First-principles data

Formula, Space group, Case, Method, Calculated band gap [eV], observed
BaK2S2, "P-3m1, no. 164", cell parameters taken from BaAg2S2, GGA-PBE, 2.69, -
Mg2TiGeO6, "R3, no. 146", -, PBE0, 5.78, -
ordered Hf0.5Zr0.5O2, "P21, no. 4", "under biaxial strain of +1.6% in the (100) plane, other dimensions fixed", HSE06@PBE, 5.65, -
HfSSe, -, 2D sheet, GGA-PBE, 0.92, -
GaTe, -, 2D sheet, GGA-PBE, 1.57, -
ordered In0.75Ga0.25Se, "P3m1, no. 156", (10-10)-plane biaxial strain: +2%, HSE06@PBE, 0.90, -
Al6Te3SeS2, -, sheet, HSE06@PBE, 2.40, -
HfTiO4, Pc, -, HSE, 4.41, "HfTiO4 (orthorhombic, Pbcn): optical gap = 3.42 eV (film, annealed, indirect allowed transition, XPS Hf:Ti 0.38:0.62, optical absorption)"
Sr2NCl, "R-3m, no. 166", (0001)-plane biaxial strain: +2%, HSE06@PBE, 3.01, -
cubic ZrO2, -, -, GW (G0W0@PBE), 4.84, "band gap = 5.8 eV (cubic fluorite, indirect)"
ordered AlSe0.875S0.125, "P3m1, no. 156", -, PBE+D3(BJ), 1.17, -
Hf3Si3N8, "R3, no. 146", -, GGA-PBEsol, 2.74, -
SnC7, "P-43m, no. 215", -, GW (G0W0@PBE), 2.40, -
MgZn2O3, "Cm, no. 8", (010)-plane biaxial strain: -1%, HSE06@PBE, 3.17, "MgZn2O3 (alloy, P63mc): band gap = 3.99 eV (film, optical transmission)"
Ga2NP, "P3m1, no. 156", at 10 GPa, GGA-PBE, 0.00, -
PbZnSe2, -, "sheet, +3% biaxial strain in its plane", PBE0@PBE, 1.87, -
Sc2MnS4, Fd-3m, +0.8% uniaxial strain along [001], GGA-PBE, 0.61, -
AlBP2, P3m1, +1% biaxial strain in the (0001) plane, HSE06@PBE, 1.38, -
NiAs-type TiTe, P63/mmc, -, RPBE, 0.00, -
Na2CaSnO4, "C2/m, no. 12", -, GGA-PBEsol, 2.08, -
Pb3ZrHf2O9, "Amm2, no. 38", -, GGA-PBE, 2.60, -
CaHfH6, "R-3m, no. 166", -, rSCAN, 0.00, -
NiAuMg2, "P4/mmm, no. 123", -, GGA-PBE, 0.00, -
Pr2SnPb2, "P4/mbm, no. 127", -, GGA-PBEsol, 0.00, -